Simulation summary

β-chromium heminitride was studied in PBE, where its volume equals 9.8 Å³/atom. As measured, Cr2N (P-31m) has a volume of 9.97 Å³/atom (diffraction). Within r2SCAN, ReP2O7 [R-3] is found to have a largest atomic moment of 1.49 μB, a magnetisation of 0.00 T and a lead of parallel spins over the best other order of -4 meV per magnetic atom. rhombohedral lutetium sesquitelluride [R-3m] was studied in HSE06+D3, where its theoretical band gap equals 1.20 eV. Within r2SCAN+U, KFePtF6 [F-43m] is found to have a largest atomic moment of 3.98 μB, a magnetisation of 0.25 T and a lead of parallel spins over the best other order of 80 meV per magnetic atom.